| crystal | symmetry | experimental value | functional | result |
|---|---|---|---|---|
| cubic BAs | F-43m | bulk modulus 148 GPa (zinc blende) | PBE0 | bulk modulus 146 GPa |
| BiTeI | P3m1 | formation enthalpy -82.58 kJ/mol, or -0.2853 eV/atom (298 K, EMF data of Aliev and Babanly 2008) | r2SCAN0 | enthalpy of formation -0.42 eV per atom |
| Cd4P2I3 | Pbca | - | B3LYP | enthalpy of formation -0.46 eV per atom |
| rhombohedral S | R-3 | a = 10.9, c = 4.27 Å (rhombohedral) | r2SCAN+D4 | unit-cell parameter a 10.761 Å; unit cell dimension c 4.232 Å |